## gadolinium fluorosulfide (space group P4/nmm, no. 129)
vdW-DF2 results
remark: without LO-TO splitting
top zone-centre optical mode: 335 1/cm

## CrSnO4 (space group P213, no. 198), in the WSnO4 lattice
GGA-PBEsol results
remark: without LO-TO splitting
top zone-centre optical mode: 897 1/cm

## CaNbNO2 (space group P4mm, no. 99)
MACE-MPA-0 (machine-learned potential) results
remark: without LO-TO splitting
top zone-centre optical mode: 788 1/cm

## α-beryllium oxide, +3.6% [11-20]/[0001] shear strain
GGA-PBEsol results
remark: without LO-TO splitting
top zone-centre optical mode: 873 1/cm
measured: unstrained BeO (bromellite, P63mc): highest zone-centre phonon = 1097 cm⁻¹ (Raman)

## ordered MoSSe0.5Te0.5 (space group P3m1, no. 156)
r²SCAN+rVV10 results
remark: without LO-TO splitting
top zone-centre optical mode: 386 1/cm

## wurtzite boron phosphide, uniaxial strain ∥ [0001]: -0.8%
r²SCAN results
remark: without LO-TO splitting
top zone-centre optical mode: 821 1/cm
measured: unstrained BP (zinc blende, F-43m): highest zone-centre phonon = 794 cm⁻¹ (300 K, Raman scattering)

## Ba2TlTaO6 (space group Fm-3m, no. 225)
r²SCAN results
remark: without LO-TO splitting
top zone-centre optical mode: 807 1/cm

## epsilon-Ti2N (space group P42/mnm), -1.5% uniaxial strain along [110]
GFN1-xTB (tight binding) results
remark: without LO-TO splitting
top zone-centre optical mode: 386 1/cm